{"compound": "In4GaP4As", "space_group": "Imm2", "method": "AK13", "computed minimum direct band gap [eV]": 1.465}
{"compound": "Zn2Cd2Se3Te", "space_group": "Pm, #6", "system": "+6.75% [001]/[010] shear strain", "method": "HLE16", "computed minimum direct band gap [eV]": 1.744}
{"compound": "KCsSe", "space_group": "P4/nmm, #129", "method": "sX-LDA", "computed minimum direct band gap [eV]": 2.618, "directional harmonic mean hole mass ⟨1/mh*⟩⁻¹ [m_0]": 1.481}
{"compound": "SrCO3", "space_group": "Ama2, #40", "method": "HSE06 hybrid DFT", "computed minimum direct band gap [eV]": 6.617}
{"compound": "HfZrGe2O8", "space_group": "Cmmm", "method": "HSE06 hybrid DFT", "computed minimum direct band gap [eV]": 3.216}
{"compound": "TiHf2S6", "space_group": "P-3m1, #164", "system": "(0001) biaxial strain, ε∥ = +2%, ε⊥ = 0", "method": "r2SCAN+D3(BJ)", "computed minimum direct band gap [eV]": 0.626}
{"compound": "rock-salt BaO", "method": "HISS+SOC", "computed minimum direct band gap [eV]": 3.849, "lab value": "smallest direct gap = 3.98 eV (NaCl type, single crystal, 2 K, direct gap at X point)"}
{"compound": "InSi3C3N", "space_group": "Pm", "method": "mBJ", "computed minimum direct band gap [eV]": 3.309}
{"compound": "ZrTl2F6", "space_group": "P-3m1, #164", "system": "(0001) biaxial strain, ε∥ = +3%, ε⊥ = 0", "method": "HISS", "computed minimum direct band gap [eV]": 6.745}
{"compound": "TiCu3LiS4", "space_group": "P-43m, #215", "method": "HISS", "computed minimum direct band gap [eV]": 3.433, "directional harmonic mean hole mass ⟨1/mh*⟩⁻¹ [m_0]": 0.693, "G_Hill [GPa]": 27.56, "Hill Young's modulus EH [GPa]": 69.87, "second-order elastic constant C11 [GPa]": 96.42, "second-order elastic constant C12 [GPa]": 26.96}
{"compound": "BaPbC4N4S4", "space_group": "C2", "method": "DD-r2SCANH", "computed minimum direct band gap [eV]": 5.021}
{"compound": "SnZn2Cs2Te4", "space_group": "C2/m, #12", "system": "fixed Cs2Cd2SnTe4 cell", "method": "DFT (PBEsol)", "computed minimum direct band gap [eV]": 0.941}
{"compound": "Cs2RbGaF6", "space_group": "R-3", "method": "HSE06 hybrid DFT", "computed minimum direct band gap [eV]": 8.554}
{"compound": "Al3GaN4", "space_group": "P-4m2, #115", "system": "(100) biaxial strain, ε∥ = +2%, ε⊥ = 0", "method": "optB88-vdW", "computed minimum direct band gap [eV]": 3.232, "lab value": "Al3GaN4 (alloy, P63mc): band gap = 5.2 eV (film, doped, 295 K, photoluminescence)"}
{"compound": "rhombohedral GeTe", "system": "at a pressure of 2 GPa", "method": "HSE06 hybrid DFT", "computed minimum direct band gap [eV]": 0.836}
{"compound": "Zn2As2O7", "space_group": "C2/m", "method": "evGW0@r2SCAN", "computed minimum direct band gap [eV]": 5.331}
{"compound": "monoclinic Cu2GeS3", "space_group": "Cc, #9", "system": "-1.5% (001) biaxial strain", "method": "DFT (PBEsol)", "computed minimum direct band gap [eV]": 0.193, "lab value": "unstrained Cu2GeS3 (Cc): band gap = 1.59 eV (exciton photoluminescence)"}
{"compound": "antifluorite K2Te", "system": "+1.5% uniaxial deformation along [001]", "method": "MN12-SX", "computed minimum direct band gap [eV]": 2.233}
{"compound": "PbSr3O4", "space_group": "Amm2, #38", "method": "HISS", "computed minimum direct band gap [eV]": 3.019}
{"compound": "NiAs-type MgTe", "space_group": "P63/mmc, #194", "method": "r2SCAN0", "computed minimum direct band gap [eV]": 3.840, "lab value": "MgTe (zincblende, F-43m): band gap = 3.4 eV (direct, low temperature)"}
{"compound": "AlGa3As4", "space_group": "Pmm2, #25", "method": "SCAN0", "computed minimum direct band gap [eV]": 2.401, "lab value": "Ga0.75Al0.25As (alloy, F-43m): band gap = 1.81 eV (film, 300 K, direct, reflectivity)"}
{"compound": "Cd2ScBiO6", "space_group": "R3", "method": "HSE06 hybrid DFT", "computed minimum direct band gap [eV]": 2.756}
{"compound": "4H-ZnS", "system": "+2.4% (0001) biaxial strain", "method": "MN15", "computed minimum direct band gap [eV]": 4.702, "lab value": "unstrained ZnS (4H, P63mc): band gap = 3.85 eV"}
{"compound": "KGeSb", "space_group": "P3m1", "method": "GW (G0W0@r2SCAN)", "computed minimum direct band gap [eV]": 0.717}
{"compound": "CdCaK2Sb2", "space_group": "P-4m2, #115", "system": "+1.2% uniaxial deformation along [100]", "method": "DFT (PBEsol)", "computed minimum direct band gap [eV]": 0.731}
{"compound": "CaSe", "space_group": "R3m, #160", "system": "fixed SrSe cell", "method": "HSE06 hybrid DFT", "computed minimum direct band gap [eV]": 3.091, "lab value": "unstrained CaSe (NaCl structure, Fm-3m): smallest direct gap = 4.9 eV (2 K, at X)"}
{"compound": "BiTeCl", "space_group": "P63mc, #186", "method": "PBE0@PBE", "computed minimum direct band gap [eV]": 2.387, "lab value": "band gap = 0.77 eV (an absorption edge that doping may raise slightly, at 5 K, by infrared transmission, on thin flakes)"}
{"compound": "Cd6BeSeTe6", "space_group": "R3m, #160", "method": "HSE06 hybrid DFT", "computed minimum direct band gap [eV]": 1.363, "directional harmonic mean hole mass ⟨1/mh*⟩⁻¹ [m_0]": 0.306}
{"compound": "MgCN2", "space_group": "R-3m, #166", "system": "uniaxial strain ∥ [0001]: +1%, transverse dimensions constant", "method": "r2SCAN meta-GGA", "computed minimum direct band gap [eV]": 5.250}
{"compound": "YLa3O8", "space_group": "Cm, #8", "method": "HSE06 hybrid DFT", "computed minimum direct band gap [eV]": 5.463}
{"compound": "Mg6SO3Se2", "space_group": "P1", "method": "DD-RSH-CAM", "computed minimum direct band gap [eV]": 3.716}
{"compound": "BiSAt", "space_group": "P21/m, #11", "method": "PBE0", "computed minimum direct band gap [eV]": 2.688}